DFT results

According to r2SCAN, Cu₃TaAs₂I₂ [Cmm2, No. 35] (+0.75% biaxial strain in the (010) plane) has a directionally averaged hole effective mass (harmonic mean) of 0.441 m₀.
According to LDA, a two-dimensional crystal of FeAlO₂Cl₂ (remark: not the ground state) has a density of states within about 0.2 eV of the Fermi energy of 0.738 states/eV per atom, a spin polarisation of the electronic states near the Fermi level of -38.68 % and a maximum spin magnetic moment on a single atom of 2.979 μB.
When LaAlO3 (Pm-3m) is measured, the volume is 11.08 Å³/atom (diffraction). According to PBEsol, LaAlO3 [Imma] has an atomic volume of 10.8 Å³/atom.
According to PET-OMAD-S (machine-learned potential), Al2B3N4As [Cm] has an atomic volume of 9.0 Å³/atom.
At the PET-OMat-S+D3(BJ) (machine-learned potential) level, HgZnNCl [P3m1] shows a formation enthalpy of 0.06 eV atom⁻¹.
At the HSE06@PBE level, BaCaHf₂O₆ [I-42m, No. 121] (on the lattice of SrCaHf2O6) shows a computed direct band gap of 5.999 eV.
Experimentally, ZnSe (F-43m) has a shear modulus of 29.1 GPa, a Young's modulus of 71 GPa (298 K, Irtran 4), a C11 of 81 GPa (cubic, 293 K), a C12 of 50.6 GPa (295 K, ultrasonic pulse echo) and a C44 of 39.2 GPa (zinc blende). According to revPBE+D3(BJ), zinc blende ZnSe has a VRH shear modulus G of 26.68 GPa, a Hill-averaged Young's modulus of 70.51 GPa, an elastic constant C11 of 86.77 GPa, an elastic constant C12 of 55.29 GPa and an elastic constant C44 of 38.00 GPa.
According to LDA, Pb₂InVO₆ [Pmm2, No. 25] (+2% biaxial strain in the (001) plane, other dimensions held) has an E(ε) − E(0) of 8.700 meV atom⁻¹ and a half-trace of the in-plane stress tensor (compression negative) of 4.727 GPa.
According to SevenNet-0 (machine-learned potential), Cr2MnAs3 [P-3m1] has an atomic volume of 16.1 Å³/atom.
According to MACE-MPA-0 (machine-learned potential), AuAlO₂ [P3m1, No. 156] has a softest optical mode frequency at q = 0 (negative if unstable) of -34.54 1/cm.
In the lab, unstrained SiC (3C, F-43m) shows a smallest direct gap of 5.8 eV (X5v-X1c critical point transition, assigned with band calculation, reflectivity). According to GFN1-xTB (tight binding), 8H-silicon carbide [P6₃mc, No. 186] (-0.8% biaxial strain in the (0001) plane) has a computed direct band gap of 2.835 eV.
At the SevenNet-0 (machine-learned potential) level, Na₄PtO₄ [I4/m, No. 87] (remark: without LO-TO splitting) shows a highest optical phonon frequency at Γ of 566 1/cm.
At the rev-vdW-DF2 level, InGaSe₂ [R3m, No. 160] (+4.5% uniaxial strain along [1-100]) (remark: without LO-TO splitting) shows a highest optical phonon frequency at Γ of 249 1/cm.
According to PBEsol, HfRhGe [P-62m, No. 189] (-2% biaxial strain in the (0001) plane) has an atomic volume of 15.8 Å³/atom.
As measured, AgAlTe2 (I-42d) has a = 6.309, c = 11.85 Å (chalcopyrite, 298 K). According to LDA, silver aluminum telluride [I-42d, No. 122] has a lattice constant a of 6.206 angstrom, a c-axis lattice parameter of 12.03 angstrom, a ρ_calc of 5.591 g/cm³, an avg. NN distance rNN of 2.636 angstrom, a shortest center-to-vertex distance in the Ag coordination polyhedron of 2.711 angstrom and a maximum first-shell bond length around silver of 2.711 angstrom.
At the PBE level, CeTi₂Ga₂Sb [P4mm, No. 99] shows a spin polarisation of the electronic states near the Fermi level of 45.33 % and a maximum spin magnetic moment on a single atom of 0.733 μB.
At the r2SCAN level, a sheet of WTe2 (+1.6% biaxial strain in its plane) shows a density of states within about 0.2 eV of the Fermi energy of 0.119 states/eV per atom.
At the PET-OMat-S (machine-learned potential) level, YZrPt₄ [F-43m, No. 216] shows an atomic volume of 18.3 Å³/atom.
According to PBEsol, titanium orthosilicate [P6₃mc, No. 186] (+0.5% biaxial strain in the (0001) plane) has a lattice constant a of 5.638 angstrom, a c-axis lattice parameter of 9.092 angstrom, a ρ_calc of 1.857 g/cm³, an avg. NN distance rNN of 1.663 angstrom, a shortest center-to-vertex distance in the O coordination polyhedron of 1.636 angstrom and a maximum first-shell bond length around oxygen of 1.804 angstrom.
At the PBEsol level, WGePbO₆ [P2, No. 3] shows a computed direct band gap of 3.677 eV.
When Ni3TeO6 (R3) is measured, the volume is 10.34 Å³/atom (diffraction). According to PBEsol, Ni3TeO6 [R3] has an atomic volume of 10.2 Å³/atom.
At the PBEsol level, TiHf₂NbO₈ [Cmmm, No. 65] (+1.6% biaxial strain in the (001) plane) shows a total magnetic moment per atom of 0.07 μ_B/atom.
Experimentally, unstrained CdAl2S4 (tetragonal, I-4) has a band gap of 4.2 eV (approximate). According to PBE0@PBE, defect chalcopyrite cadmium thioaluminate (-1.2% biaxial strain in the (110) plane) has a computed direct band gap of 4.641 eV.
According to PBEsol, SnSiC2 [R3m] has a static dielectric constant κ of 12.1.